First-principles data

At the GGA-PBEsol level, cubic SnSi3C4 (P-43m, #215) (+1% [111] uniaxial strain) shows a cell volume per atom of 11.7 Å^3/atom.

According to WC, NaAgClBr (R3m) has a cell volume per atom of 22.9 Å^3/atom.

As measured, Fe (Im-3m) has a volume of 11.70 Å³/atom (8 K, diffraction). At the r²SCAN level, Fe (Fm-3m) (remark: doubtful) shows a cell volume per atom of 9.9 Å^3/atom.

Measurements on C (P63/mmc) find a volume of 8.82 Å³/atom (diffraction). At the rev-vdW-DF2 level, hexagonal graphite (carbon) shows a cell volume per atom of 8.7 Å^3/atom.

According to PET-MAD-S 1.6 (machine-learned potential), trigonal BiGa3Al2N6 (P3m1, #156) has a cell volume per atom of 12.3 Å^3/atom.

According to PET-OMat-S (machine-learned potential), monoclinic NaCrP2S7 (C2, #5) ((001) biaxial strain, ε = +1.2%) has a cell volume per atom of 25.8 Å^3/atom.

At the GFN1-xTB (tight binding) level, trigonal SnSi3 (P3m1, #156) shows a cell volume per atom of 24.1 Å^3/atom.

At the rev-vdW-DF2 level, TaW2ReS8 (P2/m) shows a cell volume per atom of 18.0 Å^3/atom.

In the lab, unstrained NbAs (I41md) shows a volume of 17.39 Å³/atom (diffraction). At the GGA-PBEsol level, tetragonal niobium arsenide (I41md, #109) ((100) biaxial strain, ε = +1.5%) shows a cell volume per atom of 17.4 Å^3/atom.

According to GFN1-xTB (tight binding), ZrTi3V2N6 (Pmm2) (-1.6% biaxial strain in the (001) plane) has a cell volume per atom of 8.5 Å^3/atom.

At the r²SCAN level, Co2NiCu (Pmm2) (-3.6% biaxial strain in the (001) plane) shows a cell volume per atom of 10.5 Å^3/atom.

According to Stillinger-Weber (force field), monoclinic Zn10SSe8Te (Cm, #8) ((001) biaxial strain, ε = -1%) has a cell volume per atom of 22.8 Å^3/atom.

According to GGA-PBEsol, HfW2CN2 (P3m1) (at 2 GPa) has a cell volume per atom of 12.7 Å^3/atom.

At the PET-OMat-S (machine-learned potential) level, orthorhombic ZrNb3 (Cmmm, #65) ((001) biaxial strain, ε = +1.2%) shows a cell volume per atom of 19.5 Å^3/atom.

Experimentally, unstrained SiC (P63mc) has a volume of 10.34 Å³/atom (diffraction). According to r²SCAN, 2H-silicon carbide (P63mc, #186) (-1.5% [0001] uniaxial strain) has a cell volume per atom of 10.2 Å^3/atom.

At the PET-OMat-S (machine-learned potential) level, rhombohedral Mn2NiCu (R3m, #160) shows a cell volume per atom of 11.0 Å^3/atom.